With HSEsol, we obtain for Al$_3$PAs$_2$ in P6$_3$mc (fixed Ga$_3$PAs$_2$ cell) a calculated E$_g$^dir of 2.652 eV.
Calculations on K$_2$TlAsBr$_6$ in R3 (fixed K$_2$TlAsCl$_6$ cell) with HSE yield a calculated E$_g$^dir of 1.652 eV.
With r²SCAN, we obtain for Al$_3$P$_2$Bi in P$\bar{4}$m2 (fixed Al$_3$P$_2$Sb cell) a calculated E$_g$^dir of 0.441 eV.
With r²SCAN, we obtain for Mg$_2$CdZnO$_4$ in P$\bar{4}$m2 (+3% (001) biaxial strain, out-of-plane dimension fixed) a calculated E$_g$^dir of 1.738 eV.
Calculations on NaMg2AlS4 in I-42m with HSE yield a calculated E$_g$^dir of 4.537 eV.
With r2SCAN0, we obtain for Ga$_6$N$_5$P in P31m (fixed Al$_6$N$_5$P cell) a calculated E$_g$^dir of 4.004 eV.
Calculations on rhombohedral KNbO3 in R3m with r2SCANh yield a calculated E$_g$^dir of 4.460 eV.
With HSE, we obtain for Sc2InGaO6 in P-3m1 (-3% uniaxial strain along [0001], other dimensions held) a calculated E$_g$^dir of 3.861 eV, an elastic strain energy of 10.38 meV atom⁻¹ and a σ (uniaxial, tension positive) of -8.880 GPa.
Calculations on half-Heusler HfPdSn ((111) in-plane biaxial strain of -2.4%) with LDA yield a calculated E$_g$^dir of 1.087 eV.
With rVV10, we obtain for AgAuS in P2$_1$/m a calculated E$_g$^dir of 0.541 eV.
Calculations on Cs$_2$AgAs in Cmcm (+4.5% (001) biaxial strain, out-of-plane dimension fixed) with HSE yield a calculated E$_g$^dir of 1.451 eV.
Calculations on InGa$_6$As$_5$Sb$_2$ in Imm2 (at 4.5 GPa) with HSE yield a calculated E$_g$^dir of 0.940 eV.
Calculations on Pb$_5$Ge$_2$S$_5$Se$_2$ in R3m (fixed Pb$_5$Sn$_2$S$_5$Se$_2$ cell) with LC-ωPBE+SOC yield a calculated E$_g$^dir of 4.515 eV.
With GGA-PBEsol, we obtain for BaAl2O4 in P6322 (-0.75% uniaxial strain along [1-100]) a calculated E$_g$^dir of 4.160 eV. When BaAl2O4 (P63) is measured, the optical gap is 6.5 eV (roughly, at 10 K, by ultraviolet excitation spectroscopy, on a powder).
Calculations on Hf$_3$SnO$_8$ in I$\bar{4}$2m ((001) in-plane biaxial strain of +3.6%) with mBEEF yield a calculated E$_g$^dir of 3.621 eV.
With SCAN+rVV10, we obtain for AlNbO$_4$ in Cmmm (-1.5% uniaxial strain parallel to [100]) a calculated E$_g$^dir of 1.895 eV.
Calculations on Rb$_2$SCl$_4$IBr in I4mm with evGW@r2SCAN yield a calculated E$_g$^dir of 4.095 eV.
Calculations on AgCuMgSnTe$_4$ in I$\bar{4}$ (+2% uniaxial deformation along [001], cell otherwise fixed) with B3PW91 yield a calculated E$_g$^dir of 1.060 eV.
With evGW@r2SCAN, we obtain for LiZrRhSn in F$\bar{4}$3m (-2.25% (001) biaxial strain, out-of-plane dimension fixed) a calculated E$_g$^dir of 2.229 eV.
Calculations on AgBiSBr$_2$ in Cmcm (fixed AgBiSCl$_2$ cell) with HSE yield a calculated E$_g$^dir of 1.453 eV.
Calculations on Ba2TiPtO6 in Fm-3m with r2SCAN-L yield a calculated E$_g$^dir of 1.003 eV.
Calculations on C2Cl4S2 in P21/c (at 6 GPa) with HSE06+D3(BJ) yield a calculated E$_g$^dir of 4.001 eV.
Calculations on BeHgMg2Se4 in R3m with GW (G₀W₀@r2SCAN) yield a calculated E$_g$^dir of 1.863 eV.
With HSE, we obtain for WO$_2$Cl$_2$ in Pmc2$_1$ ((100) in-plane biaxial strain of -1%) a calculated E$_g$^dir of 3.051 eV. Experiment gives unstrained WO2Cl2 (Cc) a band gap of 2.8 eV (UV-vis diffuse reflectance).